How well do first-principles methods describe epsilon-FeSi (P213)?

Static dielectric constant. In the lab it is 300 (single crystal, 20 K, infrared reflectivity with Kramers-Kronig analysis). Calculations give 47.7 with r2SCAN+D3 and 56.6 with r2SCAN+D4, with PBEsol+U's ε∞.

Thermal expansion at 300 K. In the lab it is 12.7 10⁻⁶/K (293 to 1343 K) and 13 10⁻⁶/K (298 K). Calculations give 8.38 10⁻⁶/K with r2SCAN, quasi-harmonic to first order, 7.4 10⁻⁶/K with PBEsol, quasi-harmonic to first order, 6.909 10⁻⁶/K with DFT-PBEsol, 7.883 10⁻⁶/K with PET-OMAD-S (machine-learned potential) and 8.4 10⁻⁶/K with DFT-r2SCAN.

Lattice constant a. Measurements give 4.49 Å (B20, powder, mechanically alloyed, formed alongside B2 Fe(Al,Si)), 4.489 Å (cubic), 4.486 Å (B20 cubic chiral, single crystal, 300 K, single-crystal X-ray diffraction) and 4.495 Å. Calculations give 4.452 Å with HSEsol, 4.448 Å with DFT-PBE, 4.507 Å with LAK, 4.495 Å with PBE0, 4.52 Å with BLYP, 4.458 Å with optB88-vdW, 4.405 Å with DFT-r2SCAN, 4.418 Å with vdW-DF-cx, 4.406 Å with DFT-PBEsol, 4.391 Å with r2SCAN+D4, 4.369 Å with DFT (LDA), 4.383 Å with DFT-HSE06, 4.426 Å with r2SCAN-L and 4.466 Å with rVV10.

Highest zone-center phonon (calculated without LO-TO splitting). Experiment gives 466 cm⁻¹ (cubic, single crystal, 20 K, infrared reflectivity with Kramers-Kronig analysis), 436 cm⁻¹ (cubic B20, Raman scattering) and 454 cm⁻¹ (cubic B20, single crystal, 4 K, far-infrared reflectivity). Calculations give 475 cm⁻¹ with r2SCAN-L, 481.5 cm⁻¹ with DFT-PBEsol, 463 cm⁻¹ with r2SCAN+rVV10, 483 cm⁻¹ with OFR2, 397.8 cm⁻¹ with SevenNet-0 (machine-learned potential), 493.2 cm⁻¹ with DFT-HSE06, 488.8 cm⁻¹ with DFT-r2SCAN, 489 cm⁻¹ with MS2, 487 cm⁻¹ with DFT (LDA), 437 cm⁻¹ with LAK, 467 cm⁻¹ with PET-OMat, harmonic, on a structure that the potential relaxed and DFT didn't, 385.3 cm⁻¹ with SevenNet-l3i5 (machine-learned potential), 484 cm⁻¹ with AM05 and 470 cm⁻¹ with vdW-DF3-opt2.

Bulk modulus. Measurements give 168.9 GPa (ultrasonic interferometry with synchrotron X-rays) and 178 GPa (X-ray diffraction in a diamond anvil cell). Calculations give 197 GPa with DFT-r2SCAN, 136 GPa with B3LYP, 218 GPa with BEEF-vdW, 240.3 GPa with DFT-PBEsol, 168 GPa with vdW-DF2, 157 GPa with PBE0, 212 GPa with rVV10, 251 GPa with DFT (LDA), 238 GPa with PBE+D3, 218.2 GPa with DFT-PBE, 150 GPa with DFT-HSE06, 254 GPa with r2SCAN+D3, 244 GPa with AM05 and 247 GPa with MS2.

Band gap. Measurements give 0.06 eV (cubic, approximate, below 100 K; gap closes at higher temperature), 0.04 eV (approximate, correlated semiconductor, low-temperature gap) and 0.05 eV (B20, at low temperature, approximate). Calculations give 0.15 eV with vdW-DF-cx, 0.26 eV with GW (G0W0@PBEsol), 0.22 eV with revTPSS, 0.37 eV with mBJ, 0.00 eV with HISS, 1.47 eV with DFT-HSE06, 1.96 eV with PBE0, 1.40 eV with HSEsol, 0.28 eV with GW (G0W0@PBE), 0.15 eV with DFT-PBE, 0.13 eV with DFT-PBEsol, 0.00 eV with HISS, on the r2SCAN structure, 0.12 eV with DFT (LDA) and 0.16 eV with optB88-vdW.

Young's modulus. Experiment gives 310 GPa and 312 GPa (polycrystal, 273 K, flexural resonance). Calculations give 252 GPa with B3LYP, 81.54 GPa with CHGNet 0.3.0 (machine-learned potential), 372.8 GPa with DFT-PBEsol, 288 GPa with DFT-HSE06, 345.1 GPa with DFT-PBE, 343 GPa with HSE06+D3, 270 GPa with r2SCAN0, 276 GPa with BLYP, 391 GPa with DFT (LDA), 328 GPa with DFT-r2SCAN, 344 GPa with rVV10, 390 GPa with OFR2, 301 GPa with PBE0 and 386 GPa with PBE+D3.

Debye temperature. Experiment gives 680 K (B20, from elastic constants), 690 K (from elastic constants, ultrasonic elastic constants) and 515 K (calorimetric). Calculations give 665 K with PBE0, 735 K with AM05, 709 K with BEEF-vdW, 631 K with r2SCAN0, 651 K with DFT-HSE06, 695.6 K with DFT-PBE, 698 K with rVV10, 733 K with DFT (LDA), 684 K with DFT-r2SCAN, 694 K with revPBE, 495.1 K with SevenNet-l3i5 (machine-learned potential), 679.8 K with PET-MAD-S 1.6 (machine-learned potential), 717.6 K with DFT-PBEsol and 626 K with BLYP.

Direct gap. Measurements give 0.08 eV (smallest direct gap, single crystal, 4.2 K, infrared reflectivity and THz spectroscopy) and 0.07 eV (smallest direct gap, cubic FeSi (B20), single crystal, 7 K, spectroscopic ellipsometry). Calculations give 0.27 eV with GW (G0W0@PBEsol), 0.19 eV with vdW-DF, 0.38 eV with r2SCANh, 1.97 eV with PBE0, 0.17 eV with WC, 0.32 eV with AK13, 0.15 eV with DFT-PBEsol, 0.41 eV with GLLB-SC, 0.18 eV with revPBE, 0.39 eV with mBJ, 0.40 eV with rMS-RPBEl, 0.18 eV with DFT-PBE, 0.58 eV with LAK and 1.52 eV with DFT-HSE06.

Formation energy. Experiment gives -19.2 kcal/mol, or -0.416 eV/atom (formation enthalpy, 298 K, listed as formation energy) and -76.9 kJ/mol, or -0.399 eV/atom (formation enthalpy, 298 K). Calculations give -0.462 eV/atom with revPBE, -0.277 eV/atom with DFT-r2SCAN, -0.51 eV/atom with DFT-PBE, -0.304 eV/atom with r2SCAN+rVV10, -0.147 eV/atom with r2SCANh, -0.632 eV/atom with revTPSS, -0.513 eV/atom with rev-vdW-DF2, -0.515 eV/atom with PET-OMat-S (machine-learned potential), -0.625 eV/atom with DFT-PBEsol, -0.712 eV/atom with DFT (LDA), 0.065 eV/atom with B3LYP, -0.509 eV/atom with MACE-MPA-0 (a learned potential that was trained on PBE), at its own relaxed structure and not DFT's, -0.121 eV/atom with PBE0 and -0.26 eV/atom with vdW-DF.